crystal; space group; method; calculated lowest direct bandgap including spin-orbit interaction [eV]; experimental value
rhombohedral bismuth iodide; R-3, #148; r²SCAN+rVV10; 1.58; smallest direct gap = 1.96 eV (single crystal, spectroscopic ellipsometry)
STeZn2; P-4m2, #115; r2SCAN; 1.20; -
Th3Sb2N2; C2/m; r2SCAN; 0.41; -
cesium lead fluorocarbonate; P-6m2, #187; r2SCAN; 3.27; -
dizinc stannate; Cmmm, #65; r2SCAN; 1.46; -
wurtzite-derived Mg2N3Sb; Cmc21, #36; r2SCAN; 1.98; -
PtSnS; Pca21; r2SCAN; 0.96; -
BeTe4Zn3; I-42m, #121; r²SCAN+rVV10; 2.08; -
tin(IV) selenide; R-3m, #166; r²SCAN+rVV10; 0.72; SnSe2 (P-3m1): smallest direct gap = 1.62 eV (optical measurement)
Li2SnTeO6; Pnn2; r2SCAN; 3.09; band gap = 4.0 eV
lithium orthotellurate; R-3, #148; r2SCAN; 4.09; -
příbramite (copper antimony diselenide); Pnma, #62; r²SCAN+rVV10; 0.74; -
Cl2I2Ta; Immm, #71; r²SCAN+rVV10; 1.29; -
CuHfS4Sc; Imma, #74; r2SCAN; 0.18; -
LaO7TaY2; Cmcm, #63; r2SCAN; 4.32; -
RbSnIO6; P6322; r2SCAN; 3.23; -
BiRuS; P21/c, #14; r2SCAN; 0.51; -
MoTe6W2; P3m1, #156; r²SCAN+rVV10; 0.73; -
Al2MgTe4; I-4, #82; r²SCAN+rVV10; 2.32; -
BiMgO3; R3, #146; r2SCAN; 1.80; -
BaPdTeO6; P312; r2SCAN; 1.96; -
O8SnTi3; Immm, #71; r2SCAN; 2.21; -
matlockite-type lead bromofluoride; -; r2SCAN; 2.64; -
MgCdTeSe; R3m; r²SCAN+rVV10; 1.24; -
CsO4PPb; Pnma, #62; r2SCAN; 4.03; -
Tl2SiSe3; P-1; r²SCAN+rVV10; 1.73; -
HgMgP4Sn2; I-4, #82; r²SCAN+rVV10; 0.96; -
LiUO2(AsO4)·4H2O; P4/n; r²SCAN+rVV10; 2.61; -
Bi5Nb3O15; Pnc2, #30; r²SCAN+rVV10; 1.81; -
ClGaTe; Pnnm, #58; r²SCAN+rVV10; 2.45; -
Al2HgS4; Fd-3m, #227; r2SCAN; 1.72; -
Cu2La2O2SeTe; P4mm, #99; r2SCAN; 1.49; -